DFT results

| crystal | symmetry | system | method | remark | result | experiment |
|---|---|---|---|---|---|---|
| W₄S₅Se₃ | P3m1 | under an applied pressure of 1.5 GPa | r2SCAN+D3(BJ) | without LO-TO splitting | highest optical phonon frequency at Γ 441 1/cm | - |
| Cu4SnSb | P4/mmm | - | r2SCAN+SOC | - | calculated band gap Eg 0.00 eV | - |
| ZnZr₃ | Pmm2 | - | r2SCAN+SOC | - | mean atomic volume 21.0 Å3/atom | - |
| Bi₄Sb₂S₃ | P-3m1 | (0001) in-plane biaxial strain of +2.25%, no out-of-plane cell relaxation | rVV10 | without LO-TO splitting | highest optical phonon frequency at Γ 191 1/cm | - |
| TaWMo₂S₈ | P3m1 | - | r2SCAN+D3(BJ) | - | density of states within about 0.4 eV of the Fermi energy 0.177 states/eV per atom | - |
| Fr₂MoCuI₆ | Fm-3m | under an applied pressure of 1.5 GPa | BEEF-vdW | not the ground state | mean atomic volume 38.0 Å3/atom | - |
| HfRhIrSn | F-43m | - | SevenNet-0 (machine-learned potential) | - | softest optical mode frequency at q = 0 (negative if unstable) 56.45 1/cm | - |
| Sr₂Ni₂Ru₂Si₃Ge | C2 | -1.5% biaxial strain parallel to (001) | DFT (r2SCAN) | - | mean atomic volume 17.3 Å3/atom | - |
| strontium tellurate | R-3m | - | hybrid DFT (HSE06) | - | calculated band gap Eg 1.28 eV | - |
| Mg2CoZn3 | R-3m | - | hybrid DFT (HSE06) | - | calculated band gap Eg 0.00 eV | - |
| silicon | C2/m | - | DFT-PBEsol | doubtful: the gap is so narrow that the bands may be crossed or inverted | calculated band gap Eg 0.14 eV | Si (phase not stated): band gap = 1.12 eV (298 K, indirect, bulk) |
| LuCoC2 | Amm2 | +1.5% shear strain between [001] and [010] | PET-OMat-S (machine-learned potential) | without LO-TO splitting | highest optical phonon frequency at Γ 1329 1/cm | - |
| Hf₂SeS | Imma | - | DFT (r2SCAN) | - | softest optical mode frequency at q = 0 (negative if unstable) -61.77 1/cm | - |
| Ga3AlN2As2 | Fmm2 | - | r2SCAN+D3(BJ) | - | formation energy -0.36 eV atom⁻¹ | - |
| 2H-ScCuO₂ | P6₃/mmc | - | PET-OMat-S+D3(BJ) (machine-learned potential) | - | mean atomic volume 12.7 Å3/atom | volume = 12.74 Å³/atom (290 K, diffraction) |
| h-boron nitride | - | - | r2SCAN+rVV10 | - | mean atomic volume 8.8 Å3/atom | volume = 9.04 Å³/atom (diffraction) |